Compound, Space group, System, expt., Theory, Remark, ω_max(Γ) [cm^-1]
CdBe4SSe4, I-4m2, -, -, r²SCAN, without LO-TO splitting, 589
rhombohedral InB4N4P, R3m, -, -, PBEsol, without LO-TO splitting, 1265
tetragonal indium gallium aluminum sulfide In2GaAlS4, I-4, -, -, LDA, without LO-TO splitting, 448
monoclinic hafnium titanium sulfide HfTi4S10, C2/m, -0.8% biaxial strain in the (001) plane, -, r2SCAN+rVV10, without LO-TO splitting, 379
r-BN, -, +1% uniaxial strain along [11-20], "unstrained BN (rhombohedral, ABC stacking, R3m): highest zone-centre phonon 1366 cm⁻¹ (powder, Raman spectroscopy)", rev-vdW-DF2, without LO-TO splitting, 1334
monoclinic tin oxide SnO2, P21/c, -, "SnO2 (rutile, P42/mnm): highest zone-centre phonon 782 cm⁻¹ (single crystal, B2g, Raman active)", r²SCAN, without LO-TO splitting, 688
rhombohedral ScAlSb2S6, R3m, -, -, r2SCAN+D3(BJ), without LO-TO splitting, 383
trigonal SrPtTeO6, P312, -4.5% biaxial strain in the (0001) plane, -, r2SCAN+D3(BJ), without LO-TO splitting, 704
tetragonal magnesium indium zirconium nitride MgIn2ZrN4, I-42m, -, -, r²SCAN, without LO-TO splitting, 690
orthorhombic Au-Pd-Ag-In compound AuPdAgIn, Pmmm, -, -, r²SCAN, without LO-TO splitting, 161
cubic rubidium cadmium zinc fluoride Rb2CdZnF6, Fm-3m, -, -, PET-MAD-S 1.6 (machine-learned potential), without LO-TO splitting, 507
tetragonal BaSrCuO2Se, I4/mmm, +0.5% biaxial strain in the (001) plane, -, r²SCAN, without LO-TO splitting, 459